{"compound": "Ga6AlN2As5", "space_group": "Cm", "method": "DFT-r2SCAN", "cell parameter a [Å]": 12.42, "lattice constant b [Å]": 3.802, "lattice constant c [Å]": 11.25, "crystal density [g/cm³]": 5.321, "avg. NN distance r_NN [Å]": 2.220, "β angle of the conventional unit cell [deg]": 94.94}
{"compound": "In5SnSb2AsTe", "space_group": "#1", "system": "under biaxial strain of +3% in the (001) plane", "method": "DFT-r2SCAN", "cell parameter a [Å]": 6.698, "lattice constant b [Å]": 8.191, "lattice constant c [Å]": 7.823, "crystal density [g/cm³]": 5.334, "avg. NN distance r_NN [Å]": 2.779, "distance from antimony to the closest atom in its first coordination shell [Å]": 2.857}
{"compound": "BaSrCa2Zn4Sn4", "space_group": "C2/m", "method": "DFT-r2SCAN", "cell parameter a [Å]": 19.52, "lattice constant b [Å]": 4.613, "lattice constant c [Å]": 7.977, "crystal density [g/cm³]": 5.275, "avg. NN distance r_NN [Å]": 2.906, "β angle of the conventional unit cell [deg]": 114.1}
{"compound": "Y3GaO6", "space_group": "#36", "method": "DFT-r2SCAN", "cell parameter a [Å]": 8.850, "lattice constant b [Å]": 11.10, "lattice constant c [Å]": 5.408, "crystal density [g/cm³]": 5.407, "avg. NN distance r_NN [Å]": 2.034, "distance from yttrium to the closest atom in its first coordination shell [Å]": 2.194, "experimental value": "a = 8.843, b = 11.098, c = 5.398 Å (powder, 295 K, X-ray diffraction, on the paper's own axes)"}
{"compound": "FeBi2F8", "space_group": "#12", "system": "under biaxial strain of +1% in the (001) plane", "method": "DFT-HSE06", "cell parameter a [Å]": 10.09, "lattice constant b [Å]": 7.414, "lattice constant c [Å]": 4.736, "crystal density [g/cm³]": 6.263, "avg. NN distance r_NN [Å]": 2.110, "distance from bismuth to the closest atom in its first coordination shell [Å]": 2.137}
{"compound": "Al9In3N2", "space_group": "P-3m1", "method": "DFT-r2SCAN", "cell parameter a [Å]": 6.097, "lattice constant c [Å]": 7.541, "crystal density [g/cm³]": 4.208, "avg. NN distance r_NN [Å]": 2.431}
{"compound": "Mg2SnSiN4", "space_group": "#82", "method": "DFT-PBEsol", "cell parameter a [Å]": 4.711, "lattice constant c [Å]": 8.798, "crystal density [g/cm³]": 4.277, "avg. NN distance r_NN [Å]": 1.885, "distance from magnesium to the closest atom in its first coordination shell [Å]": 2.074, "maximum first-shell bond length around magnesium [Å]": 2.115}
{"compound": "NiAl2", "space_group": "#12", "system": "under biaxial strain of -0.75% in the (100) plane", "method": "DFT-r2SCAN", "cell parameter a [Å]": 13.39, "lattice constant b [Å]": 2.758, "lattice constant c [Å]": 4.426, "crystal density [g/cm³]": 4.755, "avg. NN distance r_NN [Å]": 2.480, "distance from nickel to the closest atom in its first coordination shell [Å]": 2.451}
{"compound": "Al3AuO6", "space_group": "P-1", "system": "at 4 GPa", "method": "DFT-HSE06", "cell parameter a [Å]": 2.943, "lattice constant b [Å]": 5.013, "lattice constant c [Å]": 6.867, "crystal density [g/cm³]": 6.329, "avg. NN distance r_NN [Å]": 1.819, "distance from gold to the closest atom in its first coordination shell [Å]": 1.950}
{"compound": "C26H34N4", "space_group": "P-1", "system": "at 3 GPa", "method": "HSE06+D3", "cell parameter a [Å]": 4.891, "lattice constant b [Å]": 7.821, "lattice constant c [Å]": 11.86, "crystal density [g/cm³]": 1.505, "avg. NN distance r_NN [Å]": 1.140, "distance from hydrogen to the closest atom in its first coordination shell [Å]": 1.076}
{"compound": "Co4Pt5Ni", "space_group": "#123", "system": "external pressure of 1.5 GPa", "method": "DFT-r2SCAN", "cell parameter a [Å]": 2.680, "lattice constant c [Å]": 18.41, "crystal density [g/cm³]": 15.95, "avg. NN distance r_NN [Å]": 2.637, "average distance from the Co site to its 12 nearest neighbors [Å]": 2.656}
{"compound": "Ca6AlFeO2", "space_group": "#225", "method": "DFT-r2SCAN", "cell parameter a [Å]": 9.642, "crystal density [g/cm³]": 2.633, "avg. NN distance r_NN [Å]": 2.610}
{"compound": "Ag6SbPS6", "space_group": "#146", "method": "DFT-r2SCAN", "cell parameter a [Å]": 10.73, "lattice constant c [Å]": 9.265, "crystal density [g/cm³]": 5.354, "avg. NN distance r_NN [Å]": 2.355}
{"compound": "Ti3SeTe5", "space_group": "#156", "method": "r²SCAN+D3(BJ)", "cell parameter a [Å]": 3.727, "lattice constant c [Å]": 19.61, "crystal density [g/cm³]": 6.055, "avg. NN distance r_NN [Å]": 2.714, "distance from selenium to the closest atom in its first coordination shell [Å]": 2.551, "maximum first-shell bond length around selenium [Å]": 2.551}
{"compound": "Zr8MnNi", "space_group": "#12", "system": "[010] axis strained uniaxially by -0.75%", "method": "DFT-r2SCAN", "cell parameter a [Å]": 11.37, "lattice constant b [Å]": 3.242, "lattice constant c [Å]": 11.05, "crystal density [g/cm³]": 6.877, "avg. NN distance r_NN [Å]": 2.753, "distance from manganese to the closest atom in its first coordination shell [Å]": 2.675}
{"compound": "CoAu5", "space_group": "#123", "system": "under biaxial strain of -0.75% in the (001) plane", "method": "DFT-PBEsol", "cell parameter a [Å]": 2.818, "lattice constant c [Å]": 12.03, "crystal density [g/cm³]": 18.14, "avg. NN distance r_NN [Å]": 2.737, "distance from gold to the closest atom in its first coordination shell [Å]": 2.656, "maximum first-shell bond length around gold [Å]": 2.923}
{"compound": "Pb5CdSe3Te3", "space_group": "P3m1", "system": "-4.5% biaxial strain in the (11-20) plane", "method": "DFT-HSE06", "cell parameter a [Å]": 4.341, "lattice constant c [Å]": 20.69, "crystal density [g/cm³]": 8.323, "avg. NN distance r_NN [Å]": 2.918, "distance from lead to the closest atom in its first coordination shell [Å]": 2.881, "maximum first-shell bond length around lead [Å]": 3.266}
{"compound": "Ru3Pd3Al5Sn", "space_group": "#35", "system": "under biaxial strain of -0.5% in the (001) plane", "method": "DFT-r2SCAN", "cell parameter a [Å]": 4.338, "lattice constant b [Å]": 13.02, "lattice constant c [Å]": 6.027, "crystal density [g/cm³]": 8.549, "avg. NN distance r_NN [Å]": 2.582, "distance from aluminum to the closest atom in its first coordination shell [Å]": 2.540}
{"compound": "L10 CoPt", "space_group": "P4/mmm", "system": "+4.5% biaxial strain in the (001) plane", "method": "DFT-PBEsol", "cell parameter a [Å]": 2.776, "lattice constant c [Å]": 3.471, "crystal density [g/cm³]": 15.77, "avg. NN distance r_NN [Å]": 2.620, "distance from platinum to the closest atom in its first coordination shell [Å]": 2.620, "maximum first-shell bond length around platinum [Å]": 2.776, "experimental value": "unstrained CoPt (P4/mmm): a = 2.691, c = 3.684 Å (diffraction); unstrained CoPt (phase not stated): density = 15.7 g/cm³ (X-ray density)"}
{"compound": "Fe3CoAl4", "space_group": "P4/mmm", "system": "at 4 GPa", "method": "DFT-PBEsol", "cell parameter a [Å]": 2.819, "lattice constant c [Å]": 11.29, "crystal density [g/cm³]": 6.187, "avg. NN distance r_NN [Å]": 2.442, "distance from cobalt to the closest atom in its first coordination shell [Å]": 2.443, "maximum first-shell bond length around cobalt [Å]": 2.443}
{"compound": "Ca6Sc2O", "space_group": "#225", "method": "DFT-r2SCAN", "cell parameter a [Å]": 10.40, "crystal density [g/cm³]": 2.046, "avg. NN distance r_NN [Å]": 2.732}
{"compound": "MgAu2F12", "space_group": "P-4m2", "method": "r²SCAN+D3(BJ)", "cell parameter a [Å]": 5.928, "lattice constant c [Å]": 6.413, "crystal density [g/cm³]": 4.762, "avg. NN distance r_NN [Å]": 1.946, "distance from fluorine to the closest atom in its first coordination shell [Å]": 1.904, "maximum first-shell bond length around fluorine [Å]": 1.933}
{"compound": "Pb3Sn2SeTe4", "space_group": "#44", "method": "DFT-r2SCAN", "cell parameter a [Å]": 4.517, "lattice constant b [Å]": 6.403, "lattice constant c [Å]": 22.84, "crystal density [g/cm³]": 7.283, "avg. NN distance r_NN [Å]": 3.095}
{"compound": "Sr3Ca3HfO8", "space_group": "#12", "method": "DFT-HSE06", "cell parameter a [Å]": 9.847, "lattice constant b [Å]": 9.855, "lattice constant c [Å]": 6.904, "crystal density [g/cm³]": 4.780, "avg. NN distance r_NN [Å]": 2.288, "β angle of the conventional unit cell [deg]": 134.3}